DFT results

PET-OMat-S (machine-learned potential) gives NaO2V (C2/m, no. 12) (biaxially strained by +1.6% in the (100) plane) an energy relative to the unstrained cell of 2.896 meV/atom and a mean in-plane stress, positive in tension of 2.686 GPa.

SevenNet-l3i5+D3(BJ) (machine-learned potential) gives La2O2Te (I4/mmm, no. 139) a lowest optical phonon at the zone centre (negative if imaginary) of 75.97 cm⁻¹.

PBEsol predicts that Pb2ScNbO6 (Pmm2) has a density of 7.887 g/cm³, a mean distance to the nearest neighbour of 2.038 Å, a lattice constant a of 4.002 Å, a lattice constant b of 8.060 Å, a lattice constant c of 4.232 Å and a mean distance from the Pb site to its 12 nearest neighbours of 2.908 Å.

MACE-MPA-0 (machine-learned potential) gives CoGeNi3Si3 (Pm, no. 6) a bulk modulus of 161 GPa.

PBE gives Fe3Ni5Pt2 (C2/m, no. 12) ((001) biaxial strain, ε∥ = +4.5%, ε⊥ = 0) a magnetic moment of 1.26 μB/atom.

PET-OMat-S (machine-learned potential) gives Al4BN6Sc (P3m1, no. 156) a volume of 10.5 Å³/atom.

GFN1-xTB (tight binding) gives Ti (Im-3m, no. 229) an elastic constant C11 of 107.8 GPa, an elastic constant C12 of 153.4 GPa and an elastic constant C44 of 94.01 GPa.

revPBE predicts that Mo2Ni2W (C2/m, no. 12) (+2% [100] uniaxial strain) has a density of states within about 0.2 eV of the Fermi level of 0.751 states/eV per atom.

SCAN predicts that AsGa (remark: without LO-TO splitting) has a highest zone-center phonon of 263 cm-1. As measured, AsGa (F-43m) has a highest zone-centre phonon of 269.1 cm⁻¹ (polycrystal, 295 K, micro-Raman).

LDA gives AlCdPtSc (F-43m, no. 216) a volume of 16.7 Å³/atom.

PBE predicts that Fe2NiRu (P4/mmm, no. 123) (pressurized to 5 GPa) has a density of states within about 0.2 eV of the Fermi level of 1.338 states/eV per atom, a spin polarisation near the Fermi level of -14.40 % and a largest spin moment on one atom of 2.369 μB.

PBE+D3(BJ) predicts that MoSSe (P63mc, no. 186) has a volume of 18.4 Å³/atom.